formula & symmetry & system & experimental value & functional & remark & result \\
\hline
cubic GaN & - & - & band gap 3.23 eV (cubic, 300 K) & DD-r²SCANH with spin-orbit coupling & - & computed band gap 3.4 eV \\
monoclinic HfTe$_3$(001) surface & #11 & - & - & optB86b-vdW & - & work function 5.0 eV \\
monoclinic Hf$_4$Rh$_5$Ir(310) surface & #12 & - & - & r2SCAN & - & work function 4.2 eV \\
trigonal CaBe$_2$N$_2$ & #164 & - & - & a hybrid's calculation of manganese's light (HSE06 ΔSCF on r²SCAN+U's structure, scaled to measurement) & - & energy of Mn²⁺'s emission 1.598 eV \\
tetragonal AcIr$_2$In$_2$ & #139 & - & - & r²SCAN+rVV10 & - & formation energy -0.5 eV per atom \\
orthorhombic KNdCdTe$_3$(100) surface & #63 & against: water & - & r²SCAN+rVV10 & a learned potential puts a cut that couldn't be used 0.06 J/m² lower; 4f levels left out & semilocal ionisation energy 4.71 eV; semilocal electron affinity 3.18 eV \\
orthorhombic TiAl$_5$ & #65 & - & - & r2SCAN & - & computed band gap 0.0 eV \\
Ca2Ni3O8 & C2/m & - & - & r²SCAN, without spin-orbit coupling, over all directions & - & electron effective mass 2.11 electron masses \\